First-principles data

When monoclinic Nb₃RbO₂N₄ (C2/m) is calculated with r2SCAN+rVV10, the average volume per atom is 15 A^3/atom. We ran DFT-r2SCAN on orthorhombic Ti₅Hf₇Sb₄As₂ (Immm) and found that its average volume per atom is 19 A^3/atom. When LiAlTe2 (I-42d) is calculated with DFT-r2SCAN, the average volume per atom is 30 A^3/atom. We ran DFT-r2SCAN on LuRhIn (Pnma) and found that its average volume per atom is 20 A^3/atom. Experiment gives it a volume of 20.16 Å³/atom (diffraction).